crystal  symmetry  case  method  remark  result  experiment
GeSSe  -  sheet, +3% biaxial strain in its plane  PBE+D3(BJ)  doubtful  ionisation energy 6.31 eV  -
Ge₃S₂Se  P-3m1  -  MACE-MPA-0 (machine-learned potential)  -  incompressibility 67 GPa  -
CuNiO₄  -  ultrathin sheet, +3% biaxial strain in its plane  DFT (PBEsol)  -  magnetic moment 0.14 μB/atom  -
InGaPAs  Pmm2  -  DFT (PBEsol)  -  G_Hill 36.44 GPa; E_VRH 92.66 GPa  -
In₄AlSbAs₆  C222  -  DFT (PBE)  -  N(E) within ~0.4 eV of EF 0.201 states/eV per atom  -
MgMnSe₂  P-3m1  -  DFT (PBE)  not the ground state  directionally averaged hole effective mass (harmonic mean) 0.383 m₀; maximum site-projected spin moment 4.320 μ_B  -
Nb₂MoSi₆  Immm  -  DFT (PBE)  -  N(E) within ~0.2 eV of EF 0.300 states/eV per atom  -
GeSi2N4  Imma  +2.25% shear strain between [010] and [001]  DFT (PBEsol)  without LO-TO splitting  highest-frequency Γ mode without LO–TO splitting 904 cm⁻¹  -
Ge2Bi2Te5  R3m  +1% biaxial strain in the (0001) plane, other dimensions held  rev-vdW-DF2  -  average distance from each atom to its closest neighbor 3.001 Å; shortest Te nearest-neighbour distance 2.862 Å; distance from Te to its farthest first-shell neighbor 3.300 Å  -
LuYOsZn  F-43m  -  DFT (PBEsol)  -  incompressibility 113 GPa  -
B₆N₅P  R32  -  rVV10  -  stiffness matrix element C13 -0.66 GPa; stiffness matrix element C33 32.68 GPa; stiffness matrix element C44 1.84 GPa; Poisson's ratio (Voigt–Reuss–Hill average) 0.245  -
antifluorite Na₂Se  Fm-3m  -1% uniaxial strain along [001]  HSE06@PBE  -  calculated band gap 2.85 eV  -
wurtzite InP  -  -  PBE0  -  calculated lowest direct bandgap 2.196 eV  InP (P63mc): band gap = 1.42 eV (nanostructure, 300 K, photoluminescence)
rock-salt NiH  -  -  revPBE  doubtful  N(E) within ~0.2 eV of EF 0.434 states/eV per atom  -
rutile MgF₂  P4₂/mnm  -3.6% biaxial strain in the (001) plane, other dimensions held  GW (G0W0@PBE)  -  calculated band gap 11.91 eV  unstrained MgF2 (P42/mnm): band gap = 12.0 eV
PdPt₂S₃  Cmc2₁  -  PET-MAD-S 1.6 (machine-learned potential)  without LO-TO splitting  highest-frequency Γ mode without LO–TO splitting 445 cm⁻¹  -